{"formula": "GdB6", "sg": "Pm-3m", "xc": "r2SCAN, at 300 K with vibrations", "volume per atom [Å³/atom]": 10.0, "observed": "volume 9.93 Å³/atom (diffraction)"}
{"formula": "monoclinic dithallium telluride", "sg": "No. 15", "xc": "BEEF-vdW", "volume per atom [Å³/atom]": 38.1, "observed": "volume 32.68 Å³/atom (293 K, diffraction)"}
{"formula": "zero-dimensional perovskite tetracesium lead hexabromide", "xc": "rev-vdW-DF2", "volume per atom [Å³/atom]": 42.1, "observed": "volume 42.84 Å³/atom (diffraction)"}
{"formula": "antifluorite Mg2Ge", "sg": "Fm-3m", "xc": "MS2", "volume per atom [Å³/atom]": 21.3}
{"formula": "β-GaNi", "xc": "revTPSS", "volume per atom [Å³/atom]": 11.8, "observed": "volume 12.09 Å³/atom (diffraction)"}
{"formula": "monoclinic gold trichloride", "sg": "No. 14", "xc": "DFT-PBE", "remark": "it relaxed far from the starting structure", "volume per atom [Å³/atom]": 34.1, "observed": "volume 26.81 Å³/atom (diffraction)"}
{"formula": "zinc-blende beryllium selenide", "xc": "DFT-PBE", "volume per atom [Å³/atom]": 17.4}
{"formula": "scheelite-type CaMoO4", "sg": "I41/a", "xc": "r2SCAN+rVV10", "volume per atom [Å³/atom]": 12.8, "observed": "volume 12.98 Å³/atom (diffraction)"}
{"formula": "tetragonal Zn3P2S8", "sg": "No. 118", "xc": "vdW-DF2", "volume per atom [Å³/atom]": 23.4, "observed": "volume 21.31 Å³/atom (diffraction)"}
{"formula": "tetragonal iron digermanide", "sg": "No. 140", "xc": "r2SCAN+D4", "volume per atom [Å³/atom]": 14.2}
{"formula": "B2 RuSc", "xc": "PBE0", "volume per atom [Å³/atom]": 16.2, "observed": "volume 16.43 Å³/atom (diffraction)"}
{"formula": "rhombohedral dilithium molybdate", "sg": "No. 148", "xc": "RPBE", "volume per atom [Å³/atom]": 14.8, "observed": "volume 13.49 Å³/atom (150 K, diffraction)"}
{"formula": "matlockite-type SrClF", "sg": "P4/nmm", "xc": "DFT-PBE", "volume per atom [Å³/atom]": 20.4, "observed": "volume 19.74 Å³/atom (diffraction)"}
{"formula": "chernovite (yttrium arsenate)", "xc": "revPBE", "volume per atom [Å³/atom]": 13.8, "observed": "volume 12.40 Å³/atom (diffraction)"}
{"formula": "rhombohedral chromium trifluoride", "sg": "No. 167", "xc": "AM05", "volume per atom [Å³/atom]": 12.3}
{"formula": "orthorhombic Lu7CsSe11", "sg": "No. 64", "xc": "r2SCAN+D3", "volume per atom [Å³/atom]": 27.9, "observed": "volume 28.19 Å³/atom (293 K, diffraction)"}
{"formula": "marcasite-type osmium diantimonide", "xc": "DFT-PBEsol", "volume per atom [Å³/atom]": 21.3, "observed": "volume 21.26 Å³/atom (diffraction)"}
{"formula": "hexagonal W5B21", "sg": "No. 176", "xc": "r2SCAN+rVV10", "volume per atom [Å³/atom]": 8.5}
{"formula": "α-Sn", "sg": "Fd-3m", "xc": "r2SCAN+D3", "volume per atom [Å³/atom]": 34.9, "observed": "volume 34.19 Å³/atom (diffraction)"}
{"formula": "Mn2Nb Laves phase", "xc": "r2SCAN+rVV10", "volume per atom [Å³/atom]": 14.5}
{"formula": "hcp cadmium metal", "xc": "DFT-PBEsol", "volume per atom [Å³/atom]": 20.9, "observed": "volume 21.59 Å³/atom (diffraction)"}
{"formula": "rutile osmium dioxide", "xc": "BLYP", "volume per atom [Å³/atom]": 11.2, "observed": "volume 10.75 Å³/atom (diffraction)"}
{"formula": "millerite (NiS)", "sg": "R3m", "xc": "BEEF-vdW", "volume per atom [Å³/atom]": 14.2, "observed": "volume 13.96 Å³/atom (diffraction)"}
{"formula": "monoclinic AuRbI3", "sg": "No. 12", "xc": "HSEsol", "volume per atom [Å³/atom]": 40.3, "observed": "volume 40.85 Å³/atom (295 K, diffraction)"}
{"formula": "CsTa3O6(SeO3)2", "sg": "P-3m1", "xc": "AM05", "volume per atom [Å³/atom]": 16.2, "observed": "volume 15.47 Å³/atom (293 K, diffraction)"}
{"formula": "orthorhombic Ba3GeS5", "sg": "No. 62", "xc": "PBE+D3", "volume per atom [Å³/atom]": 27.1, "observed": "volume 27.49 Å³/atom (296 K, diffraction)"}
{"formula": "kesterite-type CZGSe", "xc": "DFT-r2SCAN", "volume per atom [Å³/atom]": 21.8, "observed": "Cu2ZnGeSe4 (I-42m): volume 21.73 Å³/atom (diffraction)"}
{"formula": "C15 ZrMo2", "sg": "Fd-3m", "xc": "PET-OMat (a learned potential that was trained on PBE), at its own relaxed structure and not DFT's", "volume per atom [Å³/atom]": 18.4, "observed": "volume 18.15 Å³/atom (diffraction)"}
{"formula": "orthorhombic iridium diselenide", "sg": "No. 62", "xc": "DFT-HSE06", "volume per atom [Å³/atom]": 19.4, "observed": "volume 19.35 Å³/atom (diffraction)"}
{"formula": "orthorhombic ZnY2BaO5", "sg": "No. 62", "xc": "r2SCANh", "volume per atom [Å³/atom]": 13.8, "observed": "volume 13.81 Å³/atom (diffraction)"}
{"formula": "SnF4", "sg": "I4/mmm", "xc": "r2SCAN+D4", "volume per atom [Å³/atom]": 12.9, "observed": "volume 13.01 Å³/atom (diffraction)"}
{"formula": "cubic Rh3Th", "sg": "No. 221", "xc": "DFT-PBEsol", "volume per atom [Å³/atom]": 16.8, "observed": "volume 18.17 Å³/atom (diffraction)"}